Crystal  Space group  System  Functional  Remark  Result  expt.
TbMn2Si2  I4/mmm  -  DFT (PBEsol)  not the ground state  N(E) within ~0.4 eV of E_F 1.757 states/eV per atom; spin polarisation near the Fermi level -69.46 %; highest spin magnetic moment among all atomic sites 5.932 μB  ordered moment 8.9 μB (for Tb, at 4.2 K, by neutron diffraction, on a powder)
TaNb5Si2  P-4m2  -  HSE06 hybrid DFT  -  N(E) within ~0.4 eV of E_F 0.704 states/eV per atom; Voigt–Reuss–Hill shear modulus 94.21 GPa; Hill Young's modulus E_H 244.2 GPa; ΔH_mix relative to Nb3Si (Pm-3n) and Ta3Si (Pm-3n) -10.52 meV atom⁻¹; polycrystalline Poisson's ratio ν (Hill average) 0.296; polycrystalline longitudinal elastic wave velocity v_l 6.055 km s⁻¹  -
La3Zn3Si2Ge  R32  -  HSE06 hybrid DFT  -  N(E) within ~0.4 eV of E_F 0.504 states/eV per atom; Voigt–Reuss–Hill shear modulus 62.09 GPa; Hill Young's modulus E_H 147.1 GPa; maximum zone-centre phonon frequency ω_max of the modelled cell 327.7 cm^-1; ΔH_mix relative to LaZnSi (P-6m2) and LaZnGe (P-6m2) -0.448 meV atom⁻¹; polycrystalline Poisson's ratio ν (Hill average) 0.185  -
Pd3RhCo6  Amm2  -  DFT (PBEsol)  -  N(E) within ~0.4 eV of E_F 1.180 states/eV per atom; spin polarisation near the Fermi level -48.19 %; Voigt–Reuss–Hill shear modulus 99.83 GPa; Hill Young's modulus E_H 261.1 GPa; maximum zone-centre phonon frequency ω_max of the modelled cell 262.2 cm^-1; highest spin magnetic moment among all atomic sites 1.887 μB  -
Ag5Sn  R32  -  WC  -  N(E) within ~0.4 eV of E_F 0.277 states/eV per atom  -
In5AlN3P3  P3m1  [0001]–[1-100] shear strain: +1.8%  DFT (PBEsol)  -  N(E) within ~0.4 eV of E_F 0.068 states/eV per atom; ΔE vs. the undeformed cell 0.576 meV atom⁻¹; shear stress component 0.535 GPa  -
MgMoSe4  C2/c  -3% biaxial strain in the (010) plane  rVV10  -  N(E) within ~0.4 eV of E_F 0.428 states/eV per atom; ΔE vs. the undeformed cell 10.95 meV atom⁻¹; mean biaxial stress (tension positive) -2.303 GPa  -
orthorhombic Cu2GeSe3  -  -  revTPSS  -  N(E) within ~0.4 eV of E_F 0.188 states/eV per atom  -
In4Pb  C2/m  -  r2SCAN meta-GGA  -  N(E) within ~0.4 eV of E_F 0.438 states/eV per atom; maximum zone-centre phonon frequency ω_max of the modelled cell 105.3 cm^-1  -
Ag3Pd5Ni2  Pm  -  HSE06 hybrid DFT  -  N(E) within ~0.4 eV of E_F 0.368 states/eV per atom; spin polarisation near the Fermi level -21.30 %; highest spin magnetic moment among all atomic sites 1.446 μB  -
ordered Ba0.5Ca0.5Mo2O4  Amm2  [001] axis strained uniaxially by +1.2%  HISS+SOC  -  N(E) within ~0.4 eV of E_F 0.203 states/eV per atom  -
Ca3HfZr2Sb6  Cm  -  SG4  -  N(E) within ~0.4 eV of E_F 0.349 states/eV per atom; ΔH_mix relative to CaZrSb2 (R3m) and CaHfSb2 (R3m) 0.053 meV atom⁻¹  -
Li3MgZn6Al2  R3m  -  HSE06 hybrid DFT  -  N(E) within ~0.4 eV of E_F 0.215 states/eV per atom  -
Nb3WMo6  Amm2  -  DFT (PBEsol)  doubtful: it relaxed to a cell whose proportions differ from the given one's by over 8%  N(E) within ~0.4 eV of E_F 0.485 states/eV per atom; Voigt–Reuss–Hill shear modulus 113.5 GPa; Hill Young's modulus E_H 296.6 GPa; maximum zone-centre phonon frequency ω_max of the modelled cell 264.9 cm^-1; ΔH_mix relative to W2Mo3 (I4/mmm) and Nb2Mo3 (I4/mmm) -12.99 meV atom⁻¹; polycrystalline Poisson's ratio ν (Hill average) 0.307  -
CoAgNi4Ga2  I4/mmm  -  DFT (PBEsol)  -  N(E) within ~0.4 eV of E_F 0.976 states/eV per atom; spin polarisation near the Fermi level -50.15 %; Voigt–Reuss–Hill shear modulus 72.30 GPa; Hill Young's modulus E_H 192.1 GPa; maximum zone-centre phonon frequency ω_max of the modelled cell 302.5 cm^-1; highest spin magnetic moment among all atomic sites 1.396 μB  -
K2In2PbSn  P4mm  -  r²SCAN+rVV10  doubtful  N(E) within ~0.4 eV of E_F 0.212 states/eV per atom  -
Ba3PbSbSe2Br  Immm  -  r²SCAN+rVV10  -  N(E) within ~0.4 eV of E_F 0.119 states/eV per atom  -
ordered Ti3Ni2In0.5Ga0.5  I4/mmm  -  WC  -  N(E) within ~0.4 eV of E_F 1.102 states/eV per atom  -
V5Cr  Cmmm  -  DFT (PBEsol)  doubtful: it relaxed to a cell whose proportions differ from the given one's by over 8%  N(E) within ~0.4 eV of E_F 1.401 states/eV per atom  -
Ba3Sc2ZrS9  P-3m1  -  AM05  -  N(E) within ~0.4 eV of E_F 0.572 states/eV per atom  -
Y3LuGa2B2  Cm  -  SG4  -  N(E) within ~0.4 eV of E_F 0.730 states/eV per atom  -
Sr2Au  P-3m1  -  r²SCAN+SOC  -  N(E) within ~0.4 eV of E_F 0.717 states/eV per atom  -
SrMgAuSi2  F222  -  HSE06 hybrid DFT  -  N(E) within ~0.4 eV of E_F 0.196 states/eV per atom  -
TaPt5  P2/m  -  DFT (PBEsol)  -  N(E) within ~0.4 eV of E_F 0.713 states/eV per atom  -